First-principles data

r2SCAN predicts that IrV3Zr2 in P63/mmc (remark: metallic, and in good metals electrons carry most of the heat) has a bulk over shear modulus of 2.87, a longitudinal sound speed of 5.54 km/s, a transverse sound speed of 2.70 km/s, a mean sound speed of 3.04 km/s, a Debye temperature of 355 K and a minimum lattice thermal conductivity of 0.94 W/(m K). r2SCAN predicts that CrMnIrGa in F-43m (remark: metallic, and in good metals electrons carry most of the heat) has a bulk over shear modulus of 2.19, a longitudinal sound speed of 4.91 km/s, a transverse sound speed of 2.61 km/s, a mean sound speed of 2.92 km/s, a Debye temperature of 363 K and a minimum lattice thermal conductivity of 0.98 W/(m K). r2SCAN gives AuC2Ti4 in Cmcm (remark: metallic, and in good metals electrons carry most of the heat) a bulk over shear modulus of 1.78, a longitudinal sound speed of 6.75 km/s, a transverse sound speed of 3.82 km/s, a mean sound speed of 4.25 km/s, a Debye temperature of 533 K and a minimum lattice thermal conductivity of 1.4 W/(m K). r2SCAN gives Cr2NiB2 in Immm a bulk over shear modulus of 1.23, a longitudinal sound speed of 8.17 km/s, a transverse sound speed of 5.10 km/s, a mean sound speed of 5.62 km/s, a Debye temperature of 802 K and a minimum lattice thermal conductivity of 2.3 W/(m K). r2SCAN predicts that BiPd6Zr in P4/mmm (remark: metallic, and in good metals electrons carry most of the heat) has a bulk over shear modulus of 2.76, a longitudinal sound speed of 4.45 km/s, a transverse sound speed of 2.20 km/s, a mean sound speed of 2.47 km/s, a Debye temperature of 288 K and a minimum lattice thermal conductivity of 0.76 W/(m K). r2SCAN predicts that La2Zn2Sn in Cmmm (remark: metallic, and in good metals electrons carry most of the heat) has a bulk over shear modulus of 1.87, a longitudinal sound speed of 3.93 km/s, a transverse sound speed of 2.19 km/s, a mean sound speed of 2.44 km/s, a Debye temperature of 247 K and a minimum lattice thermal conductivity of 0.53 W/(m K). r²SCAN+U predicts that Ni2O6PdTi in R3 has a bulk over shear modulus of 2.29, a longitudinal sound speed of 7.44 km/s, a transverse sound speed of 3.91 km/s, a mean sound speed of 4.37 km/s, a Debye temperature of 601 K and a minimum lattice thermal conductivity of 1.8 W/(m K). r²SCAN+U predicts that manganese niobate in C2/m has a bulk over shear modulus of 2.32, a longitudinal sound speed of 6.11 km/s, a transverse sound speed of 3.19 km/s, a mean sound speed of 3.57 km/s, a Debye temperature of 455 K and a minimum lattice thermal conductivity of 1.3 W/(m K). Experimentally, PdTe2 (trigonal CdI2 type, P-3m1) has a Debye temperature of 202 K (single crystal, calorimetric, thermal relaxation calorimetry). r2SCAN predicts that palladium ditelluride in Pa-3 (remark: metallic, and in good metals electrons carry most of the heat) has a bulk over shear modulus of 3.15, a longitudinal sound speed of 3.65 km/s, a transverse sound speed of 1.72 km/s, a mean sound speed of 1.94 km/s, a Debye temperature of 198 K and a minimum lattice thermal conductivity of 0.47 W/(m K). r²SCAN+U gives GeNiO6Y2 in P21/c a bulk over shear modulus of 2.13, a longitudinal sound speed of 7.15 km/s, a transverse sound speed of 3.84 km/s, a mean sound speed of 4.29 km/s, a Debye temperature of 576 K and a minimum lattice thermal conductivity of 1.7 W/(m K). r2SCAN gives Sc2IrAl3 in P63/mmc (remark: metallic, and in good metals electrons carry most of the heat) a bulk over shear modulus of 1.38, a longitudinal sound speed of 6.58 km/s, a transverse sound speed of 4.00 km/s, a mean sound speed of 4.42 km/s, a Debye temperature of 511 K and a minimum lattice thermal conductivity of 1.2 W/(m K). r2SCAN predicts that Al7Cu5La in Imm2 (remark: metallic, and in good metals electrons carry most of the heat) has a bulk over shear modulus of 1.44, a longitudinal sound speed of 6.31 km/s, a transverse sound speed of 3.79 km/s, a mean sound speed of 4.19 km/s, a Debye temperature of 504 K and a minimum lattice thermal conductivity of 1.3 W/(m K). r2SCAN predicts that BaCoPr2S5 in I4/mcm has a bulk over shear modulus of 1.80, a longitudinal sound speed of 4.80 km/s, a transverse sound speed of 2.71 km/s, a mean sound speed of 3.01 km/s, a Debye temperature of 312 K and a minimum lattice thermal conductivity of 0.69 W/(m K). r2SCAN gives Li4NpO5 in I4/m a bulk over shear modulus of 1.54, a longitudinal sound speed of 5.38 km/s, a transverse sound speed of 3.18 km/s, a mean sound speed of 3.52 km/s, a Debye temperature of 490 K and a minimum lattice thermal conductivity of 1.4 W/(m K). r²SCAN+rVV10 gives KHSO5·H2O in C2/c a bulk over shear modulus of 2.11, a longitudinal sound speed of 4.30 km/s, a transverse sound speed of 2.32 km/s, a mean sound speed of 2.59 km/s, a Debye temperature of 342 K and a minimum lattice thermal conductivity of 0.98 W/(m K). r2SCAN gives In12La3Mg in P4/mmm (remark: metallic, and in good metals electrons carry most of the heat) a bulk over shear modulus of 1.99, a longitudinal sound speed of 3.48 km/s, a transverse sound speed of 1.91 km/s, a mean sound speed of 2.13 km/s, a Debye temperature of 213 K and a minimum lattice thermal conductivity of 0.46 W/(m K). r2SCAN gives GdScS3 in Pnma a bulk over shear modulus of 2.08, a longitudinal sound speed of 5.36 km/s, a transverse sound speed of 2.90 km/s, a mean sound speed of 3.24 km/s, a Debye temperature of 346 K and a minimum lattice thermal conductivity of 0.80 W/(m K). r²SCAN+rVV10 predicts that Ca8Bi3Sb3 in C2 (remark: metallic, and in good metals electrons carry most of the heat) has a bulk over shear modulus of 2.08, a longitudinal sound speed of 3.63 km/s, a transverse sound speed of 1.97 km/s, a mean sound speed of 2.19 km/s, a Debye temperature of 209 K and a minimum lattice thermal conductivity of 0.43 W/(m K). r2SCAN gives CuInPtRh in F-43m (remark: metallic, and in good metals electrons carry most of the heat) a bulk over shear modulus of 3.31, a longitudinal sound speed of 4.48 km/s, a transverse sound speed of 2.08 km/s, a mean sound speed of 2.34 km/s, a Debye temperature of 283 K and a minimum lattice thermal conductivity of 0.79 W/(m K). r²SCAN+rVV10 gives HgMgSe2 in P3m1 a bulk over shear modulus of 3.69, a longitudinal sound speed of 3.48 km/s, a transverse sound speed of 1.55 km/s, a mean sound speed of 1.75 km/s, a Debye temperature of 173 K and a minimum lattice thermal conductivity of 0.40 W/(m K). r2SCAN gives La2Pd3CuP4 in P-4m2 (remark: metallic, and in good metals electrons carry most of the heat) a bulk over shear modulus of 2.66, a longitudinal sound speed of 5.07 km/s, a transverse sound speed of 2.54 km/s, a mean sound speed of 2.85 km/s, a Debye temperature of 325 K and a minimum lattice thermal conductivity of 0.83 W/(m K). r2SCAN predicts that Ir2SrZn3 in Cmcm (remark: metallic, and in good metals electrons carry most of the heat) has a bulk over shear modulus of 3.16, a longitudinal sound speed of 3.82 km/s, a transverse sound speed of 1.80 km/s, a mean sound speed of 2.03 km/s, a Debye temperature of 228 K and a minimum lattice thermal conductivity of 0.59 W/(m K). Experimentally, GdZn (Pm-3m) has a Debye temperature of 108 K (CsCl type, 298 K, diffraction, X-ray Debye-Waller factors). r2SCAN predicts that B2 GdZn (remark: metallic, and in good metals electrons carry most of the heat) has a bulk over shear modulus of 1.91, a longitudinal sound speed of 3.61 km/s, a transverse sound speed of 2.00 km/s, a mean sound speed of 2.23 km/s, a Debye temperature of 234 K and a minimum lattice thermal conductivity of 0.52 W/(m K). r2SCAN predicts that CaCoPN in P4/nmm (remark: metallic, and in good metals electrons carry most of the heat) has a bulk over shear modulus of 1.62, a longitudinal sound speed of 7.65 km/s, a transverse sound speed of 4.45 km/s, a mean sound speed of 4.94 km/s, a Debye temperature of 623 K and a minimum lattice thermal conductivity of 1.7 W/(m K).